crystal & symmetry & case & theory & remark & computed band gap E_g [eV] & lab value \\
\hline
NiPtGe2 & No. 31 & (100) face, film 3.6 angstroms in thickness & r2SCAN & - & 0.0 & - \\
NiAs-type SnCu & P63/mmc & (10-10) surface, 3.6 Å film & PBE+D3(BJ) & - & 0.0 & - \\
thortveitite-type scandium disilicate & - & (110) face, film 10.2 angstroms in thickness & PBE & - & 4.2 & - \\
CdNa2Si & No. 216 & (110) face, film 7.4 angstroms in thickness & PBE & - & 0.0 & - \\
HfTiGe2O8 & I-4m2 & - & PBEsol+U & - & 2.9 & - \\
yttrium chloride & No. 12 & - & HSE06@PBE & - & 6.1 & - \\
PtCu3 & Pm-3m & (111) surface, 10.8 Å film & PBEsol & - & 0.0 & bulk PtCu3 (ordered L1_2, Pm-3m): band gap = 0 eV (metallic, no gap) \\
AlBaSi & No. 187 & (11-20) face, film 10.7 angstroms in thickness & LDA & - & 0.0 & - \\
AgLiCl2 & No. 160 & (11-20) face, film 4.0 angstroms in thickness & PBEsol & - & 3.3 & - \\
2H-niobium disulfide & - & two-dimensional (2D) nanosheet, 4L & PBE+D2 & - & 0.0 & bulk NbS2 (P63/mmc): band gap = 0 eV (a metal, no gap) \\
Ga2NAs & P3m1 & (11-20) surface, 7.1 Å film & PBEsol & - & 0.6 & - \\
In3P2As & No. 44 & (100) face, film 6.3 angstroms in thickness & revPBE & - & 0.5 & - \\
CaMgSi & Pnma & (010) surface, 6.6 Å film & r2SCAN & - & 0.2 & bulk CaMgSi (Pnma): band gap = 0.26 eV (photoemission) \\
GaNaS2 & No. 122 & - & HSE06@PBE & - & 3.6 & - \\
Zn3MgO4 & No. 156 & - & HSE06@PBE & - & 3.0 & Mg0.25Zn0.75O (alloy, wurtzite, P63mc): band gap = 3.8 eV (film, 300 K, optical absorption) \\
ZnCdSe2 & No. 26 & - & PBEsol & - & 0.8 & ZnCdSe2 (alloy, F-43m): band gap = 2.1 eV (experimental value quoted from Adachi's 2009 compilation) \\
4H-SnSe2 & P63mc & - & PBE & - & 0.2 & SnSe2 (P-3m1): band gap = 1.2 eV (300 K, optical absorption) \\
NbTaScYO8 & No. 3 & - & AM05 & - & 3.7 & - \\
wurtzite AlP & P63mc & - & LDA & - & 1.8 & AlP (adamantine, F-43m): band gap = 2.41 eV (300 K) \\
Si3Ge & No. 9 & (010) face, H-capped slab of thickness 6.7 Å & PBEsol & - & 0.5 & - \\
Ge3C & No. 156 & (11-20) face, film 7.1 angstroms in thickness & PBE+D3(BJ) & doubtful: so small a gap may close between the k-points & 0.1 & - \\
gold & No. 225 & (111) face, film 4.7 angstroms in thickness & PW91 & - & 0.0 & bulk Au (Fm-3m): band gap = 0 eV (a metal, no gap) \\
full-Heusler Ru2AlTi & - & (110) face, film 4.3 angstroms in thickness & r2SCAN & - & 0.0 & - \\
CdCs2Se2O6 & No. 166 & - & PBEsol & - & 3.7 & - \\
Sn5S3Se7 & No. 8 & - & HSE06@PBE & - & 1.2 & - \\
bismuth tantalate & No. 141 & (110) face, film 10.6 angstroms in thickness & HSE06@PBE & - & 4.4 & bulk BiTaO4 (phase not stated): band gap = 2.7 eV \\
SnVH & No. 187 & - & revPBE & - & 0.0 & - \\
rutile HfO2 & P42/mnm & (110) surface, 3.5 Å film & r2SCAN+rVV10 & - & 0.0 & bulk HfO2 (P21/c): band gap = 5.9 eV \\
boron nitride & No. 42 & two-dimensional (2D) nanosheet, 4L & rev-vdW-DF2 & - & 3.7 & BN (hexagonal, P63/mmc): band gap = 5.9 eV (monolayer, 298 K, approximate value) \\
wurtzite indium nitride & No. 186 & - & AM05 & - & 0.0 & band gap = 0.7 eV (approximate) \\
AgW3 & No. 65 & (010) face, film 8.8 angstroms in thickness & PBEsol & - & 0.0 & - \\
HfSe2 & - & sheet & HSE03 & - & 1.1 & - \\